Calculations on Mn2 Pd1 Zn1 (space group No. 123) with PET-OMat-S (machine-learned potential) yield a mean atomic volume of 14.7 Å^3/atom.

Calculations on Mg2ZnO3 (space group P-3m1) (-0.8% uniaxial strain along [0001]) with r2SCAN+D4 yield a mean atomic volume of 9.3 Å^3/atom.

With DFT-PBE, we obtain for Na2PdC2 (space group P-3m1) (-2% biaxial strain in the (0001) plane) a mean atomic volume of 17.8 Å^3/atom.

When unstrained ScPO4 (I41/amd) is measured, the volume is 10.43 Å³/atom (diffraction). Calculations on zircon-type scandium orthophosphate (under biaxial strain of +1% in the (001) plane) with MACE-MPA-0 (machine-learned potential) yield a mean atomic volume of 11.1 Å^3/atom.

With rigid-ion Morse (force field), we obtain for Mg2Zn3O5 (space group Imm2) (-1% biaxial strain in the (001) plane) a mean atomic volume of 11.8 Å^3/atom.

With PBE+D3(BJ), we obtain for Hf1 Pt1 Se3 Te1 (space group No. 156) (under biaxial strain of -1% in the (0001) plane) a mean atomic volume of 23.4 Å^3/atom.

Calculations on ordered In0.5Ga0.5Se0.75Te0.25 (space group No. 156) with DFT (LDA) yield a mean atomic volume of 27.4 Å^3/atom.

Calculations on nickel phosphorus triselenide (NiPSe3) (space group No. 146) (under biaxial strain of +1.5% in the (0001) plane) with r2SCAN+rVV10 yield a mean atomic volume of 21.9 Å^3/atom.

Calculations on Pb2Bi2Se5 (space group P-3m1) (-1% biaxial strain in the (0001) plane) with rev-vdW-DF2 yield a mean atomic volume of 28.8 Å^3/atom.

With optB88-vdW, we obtain for As1 Bi1 Ge2 Te5 (space group No. 156) a mean atomic volume of 30.9 Å^3/atom.

With PBE+D3(BJ), we obtain for cubic antiperovskite Ba3NSb a mean atomic volume of 33.9 Å^3/atom.

Calculations on C15 CaPd2 with DFT-PBEsol yield a mean atomic volume of 18.3 Å^3/atom.

Calculations on C4 Ta1 Ti3 (space group No. 215) with r2SCAN+SOC yield a mean atomic volume of 13.3 Å^3/atom.

Calculations on Ni3 Pt1 Si4 (space group No. 6) with GFN1-xTB (tight binding) (remark: doubtful: it relaxed to a cell whose proportions differ from the given one's by over 8%) yield a mean atomic volume of 14.5 Å^3/atom.

Calculations on ordered Sn0.2Si0.8C (space group No. 160) (pressure: 9 GPa) with PET-MAD-S 1.6 (machine-learned potential) yield a mean atomic volume of 11.0 Å^3/atom.

In the lab, SrTiO3 (Pm-3m) shows a volume of 11.85 Å³/atom (diffraction). With DFT (r2SCAN), we obtain for STO (SrTiO3) (space group No. 74) a mean atomic volume of 12.0 Å^3/atom.

Calculations on Co1 Ir1 (space group No. 6) (under biaxial strain of -2% in the (010) plane) with DFT-PBE yield a mean atomic volume of 12.6 Å^3/atom.

Calculations on ordered Ba0.5Sr0.5HfO3 (space group No. 225) (under biaxial strain of -1.2% in the (001) plane) with DFT-PBE yield a mean atomic volume of 14.4 Å^3/atom.

When unstrained NiGe (Pnma) is measured, the volume is 13.40 Å³/atom (diffraction). With CHGNet 0.3.0 (machine-learned potential), we obtain for orthorhombic NiGe (space group Pnma) (+1.6% uniaxial strain along [100]) a mean atomic volume of 13.7 Å^3/atom.

Experimentally, NbN (Fm-3m) has a volume of 10.50 Å³/atom (diffraction). With DFT-PBE, we obtain for NbN (space group Fm-3m) a mean atomic volume of 10.8 Å^3/atom.

Calculations on Bi5 Sb1 Te6 (space group No. 156) (under biaxial strain of -1.5% in the (0001) plane) with GFN1-xTB (tight binding) yield a mean atomic volume of 30.0 Å^3/atom.

Calculations on CoCu (space group P-6m2) (+1.6% uniaxial strain along [11-20]) with MEAM (force field) yield a mean atomic volume of 11.7 Å^3/atom.

Calculations on Hf3 O8 Si1 (space group No. 71) (uniaxially strained by -1.6% along [010]) with SevenNet-0 (machine-learned potential) yield a mean atomic volume of 11.4 Å^3/atom.

Calculations on ordered Hf0.2Zr0.4Ti0.4N (space group No. 139) (under biaxial strain of +2.4% in the (110) plane) with SevenNet-0 (machine-learned potential) yield a mean atomic volume of 11.6 Å^3/atom.

With PET-MAD-S 1.6 (machine-learned potential), we obtain for Mo1 Nb1 S3 (space group No. 11) a mean atomic volume of 17.4 Å^3/atom.

With DFT-PBEsol, we obtain for Al1 Cu2 Pt1 (space group No. 10) a mean atomic volume of 13.0 Å^3/atom.

With MACE-MPA-0+D3(BJ) (machine-learned potential), we obtain for Sn5S8Se2 (space group P-3m1) (P-3m1 order with 20% unlike pairs) a mean atomic volume of 23.0 Å^3/atom.

Calculations on Bi1 Sn1 (space group No. 64) with DFT-PBE yield a mean atomic volume of 30.2 Å^3/atom.

With GFN1-xTB (tight binding), we obtain for ordered Sn0.5Ge0.5 (space group No. 25) (uniaxially strained by -1% along [010]) a mean atomic volume of 28.3 Å^3/atom.

With DFT-PBE, we obtain for Ba2PbHf3O9 (space group P4/mmm) a mean atomic volume of 14.8 Å^3/atom.

In experiments on AgCrS2 (R3m), the volume is 18.11 Å³/atom (diffraction). With PET-OMat-S (machine-learned potential), we obtain for silver chromium disulfide (AgCrS2) (space group No. 160) a mean atomic volume of 18.5 Å^3/atom.

With DFT (r2SCAN), we obtain for Au1 In1 Sn1 (space group No. 38) (uniaxially strained by -1% along [001]) a mean atomic volume of 24.4 Å^3/atom.